Simulation summary

alpha-Ta2C [P-3m1]; PET-MAD-S 1.6 (machine-learned potential); volume 13.8 A^3/atom [lab value: volume = 13.77 Å³/atom (293 K, diffraction)]
Sb2SnSe5 [P1, #1]; HSE06+D3; volume 34.8 A^3/atom
Fe5Co6Ge [Immm, #71]; DFT-r2SCAN; volume 11.5 A^3/atom
CsRbHOCl [Cm, #8]; DFT-PBEsol; volume 25.8 A^3/atom
SrAgAuSnSe4 [C2]; DFT-r2SCAN; volume 28.1 A^3/atom
MgYPd4Pb2 [C2/m]; DFT-r2SCAN; volume 19.0 A^3/atom
Hf4Zr4CN [C2/m, #12]; DFT-HSE06; volume 18.9 A^3/atom
YLu5Ru4Ni2 [I4/mmm, #139]; DFT-PBEsol; volume 17.7 A^3/atom
Zr4HF3 [I-42m, #121]; SevenNet-0 (machine-learned potential) (remark: doubtful: it relaxed to a cell whose proportions differ from the given one's by over 8%); volume 15.9 A^3/atom
Ag5Au3CuSn2 [Cm, #8]; DFT-r2SCAN; volume 18.8 A^3/atom
Fe5Co2 [R-3m, #166]; DFT-PBEsol; volume 11.0 A^3/atom
Ag4Au4Sn [Imm2, #44]; DFT-r2SCAN; volume 18.0 A^3/atom
Co2Ge3Sn [Aem2, #39]; PET-OMat-S (machine-learned potential); volume 15.8 A^3/atom
MgAg2Zn [Fm-3m, #225]; DFT-PBEsol; volume 16.2 A^3/atom [lab value: volume = 16.78 Å³/atom (diffraction)]
MgLa2N2 [I4/mmm, #139]; DFT-r2SCAN; volume 19.5 A^3/atom
BiSbV2O8 [I-4]; DFT (LDA); volume 11.9 A^3/atom
NaAlPb2O6 [R3]; DFT (LDA); volume 12.0 A^3/atom
TiAu4Zn3 [Cmmm, #65]; DFT-PBEsol; volume 15.6 A^3/atom
Fe5Pt4Pd [P2/m, #10]; EAM (force field); volume 12.9 A^3/atom
ZrNb3Al2C2 [P3m1]; DFT-r2SCAN; volume 15.2 A^3/atom
perovskite LuGaO3 [Pnma, #62]; DFT-HSE06; volume 10.7 A^3/atom
Zr2TiSiO8 [Pm, #6]; DFT-HSE06; volume 12.0 A^3/atom
HfZrN2 [Pmmn, #59]; r2SCAN+D3(BJ); volume 11.7 A^3/atom
SbS2 [C2/m]; HSE06+D3; volume 24.3 A^3/atom